1. BaMg(SO₄)₂ (P3̄m1): HSE computed minimum direct band gap 7.63 eV
2. TeI₂Br₂ (P1̄): r2SCAN+rVV10 formation energy from the elements -0.26 eV atom⁻¹
3. NaVTcO₅ (C2/c): r²SCAN cell volume per atom 12.7 Å³/atom
4. Be2SiO4 (Cmmm): r²SCAN computed band gap E_g 8.42 eV [observed: Be2SiO4 (R-3): band gap 8.5 eV (single crystal, 300 K, estimate from VUV reflection and luminescence excitation spectra)]
5. La₂PtSi₃ (Fddd): r²SCAN cell volume per atom 22.0 Å³/atom
6. Ca₂ThBr₆ (P3m1): rev-vdW-DF2 net spin moment 0.00 μB/atom
7. Lu2Mg3Co2 (Cmmm): r²SCAN formation energy from the elements -0.11 eV atom⁻¹
8. Na4V2(PO4)3 (R-3c): r²SCAN crystal density 3.24 g cm⁻³, decomposition energy (negative if stable) 6 meV/atom, cohesive energy per atom 5.24 eV atom⁻¹, DOS at the Fermi level 0.30 per eV per atom
9. Zr3Cu4Cd (P4/mmm): r²SCAN net spin moment 0.00 μB/atom
10. KCaPd2H6 (Fm-3m): GGA-PBEsol net spin moment 0.00 μB/atom
11. BaTe (Pm-3m): GGA-PBE net spin moment 0.00 μB/atom
12. SbAsF6 (Pm): r2SCAN+D4 formation energy from the elements -2.38 eV atom⁻¹